Calculated properties

formula  space group  system  theory  atomic volume [Å³ per atom]  lab value
orthorhombic RhSnF<sub>7</sub>  C222<sub>1</sub>, #20  -  r2SCAN  12.5  -
triclinic TiSn<sub>4</sub>O<sub>10</sub>  P-1, #2  -  r2SCAN  11.8  -
tetragonal Li<sub>2</sub>CdSnSe<sub>4</sub>  I-42m, #121  -  r2SCAN+rVV10  25.6  Li2CdSnSe4 (Pna21): volume 25.80 Å³/atom (293 K, diffraction)
hexagonal RaHfS<sub>3</sub>  P6<sub>3</sub>/mmc, #194  -  r2SCAN+rVV10  25.8  -
tetragonal TaCrMnSi<sub>6</sub>  I4mm, #107  -  r2SCAN  12.6  -
trigonal Y<sub>18</sub>HfMo<sub>5</sub>O<sub>36</sub>  P-3, #147  -  r2SCAN+U  14.3  -
triclinic Ag<sub>8</sub>In<sub>8</sub>SbTe<sub>7</sub>S<sub>7</sub>I  P1, #1  -  HSEsol  28.7  -
monoclinic Zn<sub>4</sub>FeAlO<sub>7</sub>  P2/m, #10  -  r2SCAN+U  16.9  -
Cs7LiPt4Br8Cl16  P2  -  HSEsol  30.9  -
rhombohedral BaNiAl<sub>4</sub>Si<sub>2</sub>  R-3m, #166  -  r2SCAN  20.5  -
Be11Al2Si11P24  P1  no spin  LAK  17.2  -
Hf2Zn2N  P-3m1  -  r2SCAN  15.5  -
Ga3SiCN3  Pm  -  r2SCAN  11.0  -
orthorhombic Na<sub>2</sub>Nd<sub>2</sub>Cu(BO<sub>3</sub>)<sub>3</sub>  Ima2, #46  -  r2SCAN  12.0  -
orthorhombic Y<sub>2</sub>Ge<sub>3</sub>  Immm, #71  -  r2SCAN  21.8  -
monoclinic Zr<sub>2</sub>TeO<sub>6</sub>  P2<sub>1</sub>/c, #14  -  HSEsol  12.3  -
Hf7B10N2  P-6m2  -  r2SCAN  10.3  -
hexagonal vanadium(IV) oxide  P6<sub>3</sub>/mmc, #194  -  r2SCAN+rVV10  10.2  VO2 (P21/c): volume 9.84 Å³/atom (diffraction)
orthorhombic BiHfTaO<sub>6</sub>  Pna2<sub>1</sub>, #33  -  r2SCAN  13.2  -
trigonal AgIn<sub>8</sub>GaAl<sub>6</sub>O<sub>24</sub>  P3m1, #156  -  r2SCANh  11.1  -
monoclinic In<sub>15</sub>SnSi<sub>7</sub>O<sub>36</sub>(PO<sub>4</sub>)  Pm, #6  -  r2SCANh  14.3  -
tetragonal W<sub>4</sub>Al  I4/m, #87  -  r2SCAN  15.7  -
K2Na2TlHg2VSe6S2  P2  -  r2SCAN+rVV10  27.4  -
orthorhombic Tl<sub>2</sub>HfO<sub>3</sub>  Pnma, #62  -  r2SCAN  17.8  -